Cs1 Rh1 Te2 [#166] was studied in BEEF-vdW, where its V/N equals 32.3 Å³/atom.

Within DFT (PBEsol), ordered Sn0.2Si0.4Ge0.4 [#8] (external pressure of 0.5 GPa) is found to have a softest optical mode frequency at q = 0 (negative if unstable) of 51.79 1/cm.

Within hybrid DFT (HSE06), Sr2Ag3In [Cm] is found to have a DOS within ~0.2 eV of E_F of 0.489 states/eV per atom.

Within hybrid DFT (HSE06), Hf1 Mn1 N2 [#156] (remark: doubtful: a missing or small moment may come from starting with too little spin, or none) is found to have a formation energy per atom of -0.52 eV per atom.

quaternary Heusler VFeCoSi was studied in DFT (PBEsol), where its a-axis lattice constant equals 5.586 Å, its mass density equals 7.385 g/cm³ and its avg. NN distance r_NN equals 2.419 Å.

Ca2 Cl2 F1 H1 [#115] was studied in optPBE-vdW, where its conduction-band effective mass equals 0.66 mₑ.

Ge1 P2 Pb1 [#122] (at the lattice parameters of CdGeP2) was studied in hybrid DFT (HSE06), where its DOS within ~0.2 eV of E_F equals 0.204 states/eV per atom.

HP-LaPdSn (uniaxial strain ∥ [11-20]: +4.5%) was studied in CHGNet 0.3.0 (machine-learned potential) (remark: without LO-TO splitting), where its highest phonon wavenumber at q = 0 (without LO–TO splitting) equals 105 1/cm.

Within hybrid DFT (HSE06), C1 N1 Nb1 Ti1 [#11] is found to have a V/N of 10.2 Å³/atom.

Within GFN1-xTB (tight binding), Ga4PAs2Sb [P-4m2] is found to have an elastic stiffness constant C44 of 34.67 GPa, a Poisson's ratio (Voigt–Reuss–Hill average) of 0.300, a calculated Vickers hardness (empirical relation) of 4.166 GPa, a polycrystalline P-wave velocity of 4.455 km s⁻¹, a speed of sound (shear waves, polycrystal) of 2.382 km s⁻¹ and a θ_D from elastic constants of 271.5 K.

Within DFT (r2SCAN), Hf1 Ni3 [#221] (at the lattice parameters of HfIr3) is found to have a softest optical mode frequency at q = 0 (negative if unstable) of 100.0 1/cm.

Measurements on unstrained BaBiO3 (monoclinic distorted perovskite, C2/m) find a highest zone-centre phonon of 570 cm⁻¹ (Raman scattering). Within SevenNet-l3i5 (machine-learned potential), monoclinic barium bismuthate [#12] ((001) in-plane biaxial strain of +2%, no out-of-plane cell relaxation) (remark: without LO-TO splitting) is found to have a highest phonon wavenumber at q = 0 (without LO–TO splitting) of 415 1/cm.

Li2 S3 Se1 Ta2 [#156] was studied in DFT (r2SCAN) (remark: without LO-TO splitting), where its highest phonon wavenumber at q = 0 (without LO–TO splitting) equals 452 1/cm.

Within DFT (r2SCAN), Cu3 Mo2 Ni1 [#187] is found to have a formation energy per atom of 0.31 eV per atom.

CeFeGe3 [I4mm] (at 7.5 GPa) was studied in DFT (r2SCAN), where its ΔV/V_0 equals -5.862 %.

Within DFT (r2SCAN), Ba1 Se4 W1 [#141] (under biaxial strain of -1% in the (001) plane) is found to have a V/N of 36.0 Å³/atom.

Within DFT (PBEsol), SrYAgSSe2 [Cmcm] is found to have a V/N of 23.5 Å³/atom.

ordered Cs0.5Rb0.5Te [#26] (under biaxial strain of -2% in the (001) plane) was studied in PET-OMat-S+D3(BJ) (machine-learned potential) (remark: without LO-TO splitting), where its highest phonon wavenumber at q = 0 (without LO–TO splitting) equals 164 1/cm.

Within DFT (r2SCAN), potassium hexachloroniobate(V) [#148] (external pressure of 8 GPa) is found to have an a-axis lattice constant of 8.624 Å, a c of 7.931 Å, a mass density of 3.362 g/cm³, an avg. NN distance r_NN of 2.441 Å and an average K-site bond length (12 nearest neighbors) of 3.225 Å.

Within DFT (PBEsol), Lu2 S7 Zr2 [#227] (remark: without LO-TO splitting) is found to have a highest phonon wavenumber at q = 0 (without LO–TO splitting) of 407 1/cm.

Within SevenNet-0 (machine-learned potential), Au2 Pd1 Zn2 [#166] (remark: without LO-TO splitting) is found to have a highest phonon wavenumber at q = 0 (without LO–TO splitting) of 146 1/cm.

Al2 Cu1 Rh1 [#123] was studied in DFT (r2SCAN), where its intraband plasma frequency ω_p (E ∥ c) equals 5.344 eV, its orientationally averaged ρλ figure of merit equals 9.614 10⁻¹⁶ Ω m², its in-plane ρ_0 × λ (⊥ c) equals 8.353 10⁻¹⁶ Ω m², its ρ_0 × λ (∥ c) equals 13.77 10⁻¹⁶ Ω m², its Poisson's ratio (Voigt–Reuss–Hill average) equals 0.329 and its polycrystalline P-wave velocity equals 6.153 km s⁻¹.

Nb2IrCo5 [Amm2] was studied in hybrid DFT (HSE06), where its DOS within ~0.2 eV of E_F equals 0.376 states/eV per atom.

Within DFT (r2SCAN), Ba1 O3 Pb1 Sn1 [#9] is found to have a harmonic mean of the directional hole effective masses of 0.878 mₑ, a highest zone-center phonon frequency of the computed cell of 590.8 1/cm and a ΔE_mix vs. C2/c BaSn2O3 and C2/c BaPb2O3 of -10.73 meV atom⁻¹.